{"compound": "ordered Ge0.25Si0.75", "space_group": "P3m1, no. 156", "system": "(10-10)-plane biaxial strain: -2%", "method": "DFT-LDA", "remark": "without LO-TO splitting", "maximum zone-center phonon frequency (no LO-TO splitting) [cm^-1]": 512, "measured": "Ge0.25Si0.75 (diamond-type random alloy, Fd-3m): highest zone-centre phonon = 502 cm⁻¹ (film, 300 K, Raman scattering)"}
{"compound": "InGaAlP3", "space_group": "Imm2", "system": "+3% biaxial strain in the (001) plane", "method": "DFT (PBE)", "electron effective mass m* [m_0]": 0.12}
{"compound": "ordered Ge1.5Si1.5N4", "space_group": "P-6, no. 174", "method": "PET-OMAD-S (machine-learned potential)", "formation energy [eV atom⁻¹]": -0.72}
{"compound": "1T-hafnium diselenide", "space_group": "P-3m1, no. 164", "method": "DFT-LDA", "cell volume per atom [Å^3/atom]": 23.3}
{"compound": "ThZn2", "space_group": "P6/mmm", "system": "+1.2% shear strain between [1-100] and [11-20]", "method": "r2SCAN meta-GGA", "remark": "without LO-TO splitting", "maximum zone-center phonon frequency (no LO-TO splitting) [cm^-1]": 194}
{"compound": "ordered Cd0.25Zn0.75S", "space_group": "P3m1, no. 156", "method": "DFT (PBE)", "bulk elastic modulus [GPa]": 64}
{"compound": "Ta5NbC6", "space_group": "P-3m1, no. 164", "method": "DFT (PBE)", "cell volume per atom [Å^3/atom]": 11.2}
{"compound": "Ga3P2As", "space_group": "I-4m2, no. 119", "method": "r2SCAN meta-GGA", "elastic constant C33 [GPa]": 132.6, "elastic constant C44 [GPa]": 60.85, "Voigt-Reuss-Hill Poisson ratio ν_VRH": 0.245, "empirical-model Hv [GPa]": 7.742, "aggregate compressional wave velocity VP [km s⁻¹]": 5.778, "isotropic aggregate VS [km s⁻¹]": 3.356}
{"compound": "CsBa2PI2", "space_group": "P-6m2", "method": "DFT-LDA", "formation energy [eV atom⁻¹]": -1.59}
{"compound": "CuPtSb", "space_group": "F-43m, no. 216", "method": "SevenNet-l3i5 (machine-learned potential)", "polycrystalline shear modulus in the Voigt-Reuss-Hill approximation [GPa]": 3.94, "Hill-averaged Young's modulus [GPa]": 11.71, "elastic constant C11 [GPa]": 127.7, "elastic constant C12 [GPa]": 125.8, "elastic constant C44 [GPa]": 8.99, "Voigt-Reuss-Hill Poisson ratio ν_VRH": 0.485}
{"compound": "CsRbPb2F6", "space_group": "P4/mmm, no. 123", "method": "DFT (PBEsol)", "directionally averaged hole effective mass (harmonic mean) [m_0]": 0.344}
{"compound": "PdNi", "space_group": "P-3m1, no. 164", "method": "r2SCAN meta-GGA", "calculated band-gap energy [eV]": 0.00}